According to DFT-PBEsol, H4 Pt1 (I41md) (+2% biaxial strain parallel to (001), zero out-of-plane strain) (remark: without LO-TO splitting) has a highest Γ-point phonon frequency of 2289 cm⁻¹.
According to PET-MAD-S 1.6 (machine-learned potential), Bi1 Ga1 Ge2 Te5 (R3m) (remark: doubtful: it includes the strain energy of another functional's geometry) has a formation energy per atom of -0.15 eV per atom.
According to WC, Ba2Bi2O5 (P21/c) (remark: doubtful) has a harmonic average of the effective mass of holes over crystal directions of 1.135 m_e.
Measurements on CO2 (alpha-CO2 (cubic), Pa-3) find a highest zone-centre phonon of 2344 cm⁻¹ (film, 65 K, infrared transmission spectroscopy). At the DFT-PBEsol level, α-quartz-type carbon dioxide (remark: without LO-TO splitting) shows a highest Γ-point phonon frequency of 1177 cm⁻¹.
According to DFT-PBEsol, O6 Pb1 Sr1 Ti2 (Pmm2) (-2.25% biaxial strain parallel to (010), zero out-of-plane strain) (remark: doubtful) has an effective mass of electrons of 0.61 m_e.
At the DFT-PBEsol level, Cu2 Ni1 (I4/mmm) (with the lattice vectors of PtCu2) shows a ρ0 × λ (∥ c) of 9.874 10⁻¹⁶ Ω m².
At the PBE+D3(BJ) level, Mg1 O2 Zn1 (P3m1) (+1.6% isotropic strain within the (0001) plane) shows a strain energy Es of 3.416 meV/atom and a mean in-plane stress σ∥ (positive = tensile) of 2.852 GPa.
According to DFT-PBE, Ag6 Mo1 O8 Si1 (R3) (+1.5% isotropic strain within the (10-10) plane) (remark: doubtful) has a harmonic average of the effective mass of holes over crystal directions of 4.359 m_e.
At the PET-OMat-S (machine-learned potential) level, Co3 Rh3 W2 (Amm2) shows an atomic volume of 13.1 Å3/atom.
According to LAK, Nb1 V1 (Cmmm) (-2.4% isotropic strain within the (010) plane) has an atomic volume of 16.1 Å3/atom.
At the DFT-r2SCAN level, VTiGe2Si2 (F222) shows an electronic DOS in a window of about ±0.2 eV centered on the Fermi energy of 0.334 states/eV per atom.
According to DFT-PBEsol, Cu1 Mn1 O6 Ti2 (R3) has a formation energy per atom of -2.31 eV per atom.